Within DFT-HSE06, cubic RbRe₂O₆ in #227 is found to have a maximum atom-resolved spin moment of 1.330 μ_B. Within DFT (LDA), rhombohedral GdOF in #166 is found to have a maximum atom-resolved spin moment of 6.889 μ_B. tetragonal LiFePO₄ in #82 was studied in DFT-PBE, where its maximum atom-resolved spin moment equals 3.500 μ_B and its total energy with respect to the Pnma structure equals 31.58 meV atom⁻¹. In experiments on LiFePO4 (olivine, Pnma), the ordered moment is 3.93 μB (single crystal, for Fe, 10 K, single-crystal neutron diffraction). Within DFT-r2SCAN, TlPbV2F9 in C2/c is found to have a maximum atom-resolved spin moment of 1.890 μ_B. Within rev-vdW-DF2, CdCl2-type NiCl₂ ((0001) in-plane biaxial strain of +2%, no out-of-plane cell relaxation) is found to have a maximum atom-resolved spin moment of 1.430 μ_B, a strain energy of 4.925 meV atom⁻¹ and a mean in-plane normal stress in the tension-positive convention of 2.362 GPa. Measurements on unstrained NiCl2 (R-3m) find an ordered moment of 2.11 μB (for Ni). Within DFT-PBEsol, corundum-type Cr₂O₃ ((101̄0) biaxial strain, ε = -1%) is found to have a maximum atom-resolved spin moment of 2.511 μ_B, a strain energy of 2.020 meV atom⁻¹ and a mean in-plane normal stress in the tension-positive convention of -3.208 GPa. Measurements on unstrained Cr2O3 (corundum, R-3c) find an ordered moment of 2.8 μB (for Cr, neutron diffraction). Within DFT-PBE, CrTaO4 in I41md is found to have a maximum atom-resolved spin moment of 2.983 μ_B. Within PBE+U, monoclinic BaSrNi₃F₁₀ in #12 is found to have a maximum atom-resolved spin moment of 1.840 μ_B.